Simulation summary

We ran DFT (PBEsol) on orthorhombic Al4GaPAs4 [Imm2] (same cell size and shape as InAl4PAs4) and found that its bulk modulus is 61 GPa.

We ran HSEsol on hexagonal Ga2Al2BaO7 [P6_3/m] (at 4.5 gigapascals) and found that its bulk modulus is 186 GPa.

We ran r2SCAN meta-GGA on orthorhombic Cu2Rh [Cmcm] (same cell size and shape as NiCu2) and found that its bulk modulus is 331 GPa.

When orthorhombic CrCaO4 [Imma] is calculated with PET-OMAD-S (machine-learned potential), the bulk modulus is 39 GPa. Measurements on CrCaO4 (I41/amd) find a bulk modulus of 103.7 GPa (powder, energy-dispersive X-ray diffraction in a diamond anvil cell).

We ran PET-OMat-S (machine-learned potential) on tetragonal GaNa3I4 [I4/mmm] and found that its bulk modulus is 16 GPa.

We ran PET-OMat-S (machine-learned potential) on Zr5Al2B3 [R-3m] and found that its bulk modulus is 99 GPa.

We ran MACE-MPA-0 (machine-learned potential) on trigonal ZnCoSr2O2S2 [P3m1] and found that its bulk modulus is 57 GPa.

When rhombohedral BiOsCa2O6 [R-3] is calculated with DFT (PBEsol), the bulk modulus is 129 GPa.

When Pb2LaNbO6 [C2/m] is calculated with DFT (PBEsol), the bulk modulus is 101 GPa.

When hexagonal Ni3CaSi2 [P6/mmm] is calculated with SevenNet-l3i5 (machine-learned potential), the bulk modulus is 127 GPa.

When hexagonal SnCuSr [P6_3/mmc] is calculated with r2SCAN meta-GGA, the bulk modulus is 49 GPa.

We ran r2SCAN meta-GGA on InAlAsSb [P4/mmm] and found that its bulk modulus is 69 GPa.

We ran r2SCAN meta-GGA on rhombohedral Co3Al3Ti2 [R-3m] and found that its bulk modulus is 159 GPa.

We ran DFT-LDA on cubic MoHgBa2O6 [Fm-3m] and found that its bulk modulus is 142 GPa.

When tetragonal AlNbN [P4/nmm] is calculated with r2SCAN meta-GGA (remark: doubtful: the cell is unstable against strain in DFT), the bulk modulus is 192 GPa.

We ran MACE-MPA-0 (machine-learned potential) on RhAu3Cu4 [I4/mmm] and found that its bulk modulus is 141 GPa.

When trigonal CuCsGeF6 [P312] is calculated with PET-MAD-S 1.6 (machine-learned potential), the bulk modulus is 31 GPa.

When cubic Al3Co8Mg4Si [Pm-3m] is calculated with DFT (PBEsol), the bulk modulus is 156 GPa.

We ran DFT (PBEsol) on orthorhombic NiLi2Sr [Cmcm] and found that its bulk modulus is 27 GPa.

When trigonal Cu2Au7 [P-31m] is calculated with EAM (force field), the bulk modulus is 162 GPa.

When tetragonal In3Mn2 [P4/m] (same cell size and shape as Ti2In3) is calculated with r2SCAN meta-GGA, the bulk modulus is 57 GPa.

When monoclinic Al3CuAg4 [P2/m] is calculated with r2SCAN meta-GGA, the bulk modulus is 110 GPa.

When YLuSb [P4/nmm] (on the lattice of YScSb) is calculated with PET-MAD-S 1.6 (machine-learned potential), the bulk modulus is 75 GPa.

We ran MACE-MPA-0 (machine-learned potential) on monoclinic Sc3PO2 [C2/c] and found that its bulk modulus is 137 GPa.

We ran MACE-MPA-0 (machine-learned potential) on Nb4Al2BC [P312] and found that its bulk modulus is 149 GPa.

We ran DFT (PBEsol) on cubic PtCoMnMg [F-43m] and found that its bulk modulus is 159 GPa.

We ran DFT (PBEsol) on tetragonal CoTa [P4/mmm] and found that its bulk modulus is 244 GPa.

When tetragonal Sn2HgMgP4 [I-4] is calculated with DFT (PBEsol), the bulk modulus is 63 GPa.

We ran DFT (PBEsol) on Sc2S2Se [Immm] and found that its bulk modulus is 58 GPa.

We ran PET-OMat-S (machine-learned potential) on hexagonal MnTaC [P-62m] and found that its bulk modulus is 319 GPa.

We ran MACE-MPA-0 (machine-learned potential) on tetragonal CoIr2W [P4/mmm] and found that its bulk modulus is 336 GPa.

When Ag7Pb [Fm-3m] is calculated with SevenNet-0 (machine-learned potential), the bulk modulus is 75 GPa.